According to PET-OMat-S (machine-learned potential), IrRh (Pmmm) has a ΔEf of -0.01 eV/atom.

At the PBE+U level, Pb3V2O7 (lead vanadium oxide) (Ccce) shows a cell volume per atom of 14.1 Å³/atom.

According to SCAN, face-centered cubic Ti has a cell volume per atom of 17.1 Å³/atom. In experiments on Ti (P63/mmc), the volume is 17.66 Å³/atom (diffraction).

According to PET-OMAD-S (machine-learned potential), a sheet of GaN (gallium nitride) (remark: without LO-TO splitting) has a highest-frequency Γ mode without LO–TO splitting of 726 cm^-1.

According to r2SCAN meta-GGA, BaLiAgGeSe4 (I-4) has a lowest ω_opt(Γ) (< 0 if imaginary) of 37.27 cm^-1.

At the PET-MAD-S 1.6 (machine-learned potential) level, In3GaSb4 (indium gallium antimonide) (R3m) (+0.75% uniaxial strain along [0001]) shows a cell volume per atom of 33.6 Å³/atom.

According to DFT (PBE), Ba3SnNb2O9 (P-3m1) has a hole effective mass (harmonic mean over directions) of 0.494 m₀.

At the DFT (PBEsol) level, Hf2SnO6 (hafnium tin oxide) (P-3m1) shows a ΔEf of -2.92 eV/atom.

At the MACE-MPA-0 (machine-learned potential) level, HfMoCN (P-6) shows a ΔEf of -0.56 eV/atom.

At the MACE-MPA-0 (machine-learned potential) level, a sheet of In8Te2Se5S (+3% uniaxial strain in its plane, at right angles to a shortest lattice vector) shows a strain energy per atom of 4.534 meV per atom and a σ2D (uniaxial, tensile positive) of 1.294 N/m.

At the DFT (PBE) level, a sheet of Ti3SnS8 (titanium tin sulfide) shows a workfunction of 6.16 eV.

According to MACE-MPA-0 (machine-learned potential), Nb2NO (R-3m) (remark: doubtful: it relaxed to a cell whose proportions differ from the given one's by over 8%) has a cell volume per atom of 11.3 Å³/atom.